Computed values

formula	symmetry	case	method	remark	result	measured
wurtzite InP	P6_3mc	-	PBE0	-	calculated smallest direct gap 2.183 eV	InP (P63mc): band gap = 1.42 eV (nanostructure, 300 K, photoluminescence)
ReTe2	P6_3/mmc	-	SCAN	doubtful: it includes the strain energy of another functional's geometry	ΔE relative to R3m 2.01 meV/atom	-
MgCdSSe	Pmm2	biaxial ε∥ = -1%, (001) plane	HSE06 hybrid DFT	-	calculated band-gap energy 2.70 eV	-
HfTiN2	P4/mmm	-	DFT-LDA	-	V/N 10.3 A^3/atom	-
tetradymite-type Sb2SeTe2	-	biaxial ε∥ = +0.8%, (0001) plane	PBE+D3(BJ)	-	V/N 29.9 A^3/atom	unstrained Sb2SeTe2 (R-3m): volume = 30.32 Å³/atom (302 K, diffraction)
RuRh	R-3m	biaxial ε∥ = -1.5%, (11-20) plane	r2SCAN meta-GGA	doubtful: the average over energy may be far from the value at the Fermi level itself, and can even change the other way	N(E) within ~0.2 eV of EF 0.971 states/eV per atom	-
Sc4Ga3AlN8	P-4	-	GGA-PBE	-	reciprocal of the direction-averaged inverse hole effective mass 3.917 m0	-
Ag2AlSn	P-6m2	-	DFT-LDA	-	formation energy 0.02 eV atom⁻¹	-
Cs2N2O3S3	Pm	-	revPBE	doubtful	reciprocal of the direction-averaged inverse hole effective mass 8.751 m0	-
BaCaHfZrO6	I-4	biaxial ε∥ = +0.5%, (100) plane	r2SCAN meta-GGA	-	V/N 13.9 A^3/atom	-
SnWO5	Pmc2_1	biaxial ε∥ = -1.6%, (100) plane	GGA-PBE	-	V/N 17.5 A^3/atom	-
Sn	Pm-3m	-	GGA-PBEsol	doubtful	average Fermi velocity 13.42 10⁵ m/s	-